First-principles data

DFT-HSE06 gives zirconyl sulfate (space group I4̄m2, tetragonal) a computed lowest direct bandgap of 5.31 eV.
DFT-HSE06 gives SrS₅O₁₆ (space group P1, triclinic) a computed lowest direct bandgap of 7.08 eV.
DFT-HSE06 gives FrGeCl3 (space group R3m) a computed lowest direct bandgap of 2.62 eV.
DFT-HSE06 predicts that Tl3HgBr5 (space group I4/mcm) has a computed lowest direct bandgap of 2.55 eV.
DFT-HSE06 predicts that barium telluride (space group Cmcm, orthorhombic) has a computed lowest direct bandgap of 1.97 eV.
DFT-HSE06 predicts that Ta₂LiNaO₄ (space group R3m, rhombohedral) has a computed lowest direct bandgap of 2.70 eV.
DFT-HSE06 gives alpha-lithium iodate a computed lowest direct bandgap of 5.22 eV.
DFT-HSE06 predicts that Al₆B₁₉O₃₀N₅ (space group R3m, rhombohedral) has a computed lowest direct bandgap of 8.75 eV.
DFT-HSE06 gives CsGeIBr₂ (space group Amm2, orthorhombic) a computed lowest direct bandgap of 1.15 eV and a computed band gap including spin-orbit coupling of 1.09 eV.
DFT-HSE06 gives bismuth tungstate (space group Aea2, orthorhombic) a computed lowest direct bandgap of 3.31 eV and a computed band gap including spin-orbit coupling of 3.31 eV.
DFT-HSE06 gives In₂Ba₃O₆ (space group I4/mmm, tetragonal) a computed lowest direct bandgap of 2.89 eV, a theoretical density of 6.44 g/cc and an energy above the lowest-energy combination of other phases of -7 meV/atom.
DFT-HSE06 gives Mg₂Ca₂GeSi (space group P4mm, tetragonal) a computed lowest direct bandgap of 0.50 eV.
DFT-HSE06 gives Cs3Nb2Cl15 (space group P-1) a computed lowest direct bandgap of 3.04 eV.
DFT-HSE06 predicts that Al₂B₃O₆N (space group P6₃mc, hexagonal) has a computed lowest direct bandgap of 8.71 eV.
DFT-HSE06 gives IrPS (space group Pmn2₁, orthorhombic) a computed lowest direct bandgap of 2.43 eV.
DFT-PBEsol gives ZrVO3(PO4) (space group P-3) a computed lowest direct bandgap of 2.22 eV.
DFT-HSE06 predicts that NaNbMoO6 (space group R3) has a computed lowest direct bandgap of 3.65 eV.
DFT-HSE06 gives MgSe (space group P63/mmc) a computed lowest direct bandgap of 2.92 eV, a theoretical density of 3.49 g/cc and an energy above the lowest-energy combination of other phases of 46 meV/atom. In experiments on MgSe (phase not stated), the density is 4.21 g/cm³. In experiments on MgSe (zinc blende, F-43m), the band gap is 4.05 eV (300 K).
DFT-HSE06 gives Ba2ZrS4 (space group I4/mmm) a computed lowest direct bandgap of 1.53 eV.
DFT-HSE06 predicts that gallium(III) telluride (space group Cc, monoclinic) has a computed lowest direct bandgap of 1.51 eV.
DFT-HSE06 predicts that potassium hexahydridoplatinate (space group Fm3̄m, cubic) has a computed lowest direct bandgap of 5.17 eV.
DFT-HSE06 gives SnAlAsO₆ (space group P312, trigonal) a computed lowest direct bandgap of 3.71 eV, a theoretical density of 5.98 g/cc and an energy above the lowest-energy combination of other phases of 45 meV/atom.
DFT-HSE06 gives Co2Sn3Te3 (space group R-3) a computed lowest direct bandgap of 0.86 eV.
r2SCAN+rVV10 predicts that Mg₂SrBaSe₄ (space group Cm, monoclinic) has a computed lowest direct bandgap of 2.79 eV.
DFT-HSE06 predicts that MgSrH₄ (space group Cmc2₁, orthorhombic) has a computed lowest direct bandgap of 4.25 eV.
DFT-HSE06 predicts that YB3O6 (space group P1) has a computed lowest direct bandgap of 7.13 eV.
HSE06+D3 predicts that chalcopyrite copper gallium sulfide has a computed lowest direct bandgap of 2.34 eV, a theoretical density of 4.51 g/cc and an energy above the lowest-energy combination of other phases of -100 meV/atom. In experiments on it, the band gap is 2.53 eV (chalcopyrite, 298 K, direct) and the density is 4.35 g/cm³ (gallite, calculated from X-ray cell).
DFT-HSE06 gives Ra2H3Br (space group P-3m1) a computed lowest direct bandgap of 3.51 eV.
DFT-HSE06 predicts that lead tetrafluoride (space group I4/mmm, tetragonal) has a computed lowest direct bandgap of 4.33 eV and a computed band gap including spin-orbit coupling of 3.91 eV.
DFT-HSE06 gives famatinite Cu3SbS4 (space group I-42m) a computed lowest direct bandgap of 0.42 eV. In experiments on it, the optical gap is 0.9 eV (roughly, at room temperature, by diffuse reflectance, on a polycrystal).
DFT-r2SCAN gives Sn₂CuIrHf₂ (space group I4̄2d, tetragonal) a computed lowest direct bandgap of 0.57 eV.
DFT-HSE06 gives Ta₄Ba₅O₁₅ (space group P3̄m1, trigonal) a computed lowest direct bandgap of 4.58 eV.